First-principles data

Crystal; Space group; Case; expt.; Theory; Remark; Result
rhombohedral GaAl₃O₆; R3, no. 146; Oᵢ⁰, 40-atom cell; GaAl3O6 (alloy, R-3c): band gap 7.88 eV (film, XPS energy-loss onset); LDA; -; "calculated maximum bandgap in the neighbourhood of the Fermi energy 4.214 eV; calculated HOMO-LUMO gap 4.214 eV"
rhombohedral Mg₃ZnO₄; R-3m, no. 166; -; -; GGA-PBEsol; -; calculated band gap 3.27 eV
alpha-TiCl₃; R-3, no. 148; 2D slab, 2 layers; -; rev-vdW-DF2; -; energy of cleavage 0.24 J/m²
GaAs; -; Si(As), 1 in 16; -; GGA-PBE; doubtful; substitution energy 1.23 eV
tetragonal ThGeTe; I4/mmm, no. 139; P(Te), 1 in 10; -; r2SCAN+SOC; doubtful: it includes the strain energy of another functional's geometry; substitution energy 0.79 eV
tetragonal LiAlNi₄Se₈; I-4m2, no. 119; Vac(Ni)⁰, 28-atom cell, from the pure elements; -; MACE-MPA-0 (machine-learned potential); -; formation energy 1.64 eV
vacancy-ordered double perovskite Rb₂SnCl₆; -; Cl(Sn)⁰, 36-atom cell; -; PBE+D3(BJ); -; "net μ_spin per cell 1 μB; maximum local spin moment 0.406 μB"
C15 HfZn₂; -; Cu(Zn), 6.25% Cu; -; LDA; -; D(E) averaged from about 0.4 eV below to about 0.4 eV above EF 0.941 states/eV per atom
γ-TiCu; -; -; -; LDA; -; "density of states at the Fermi energy 0.604 states/eV per atom; avg. Fermi velocity vF 3.828 10⁵ m/s"
monoclinic SbPO₄; P2₁/m, no. 11; 2D slab, 1 layer; -; PBE+D3(BJ); -; energy of cleavage 0.55 J/m²
trigonal GeSi₅C₆; P3m1, no. 156; N(C) (site 6 of 6), 1 in 24; -; LDA; doubtful; "net μ_spin per cell 0.000 μB; maximum local spin moment 0.000 μB"
tetragonal WO₃; P4/nmm, no. 129; -; -; GGA-PBEsol; doubtful; orientationally averaged effective hole mass (harmonic average) 1.659 m₀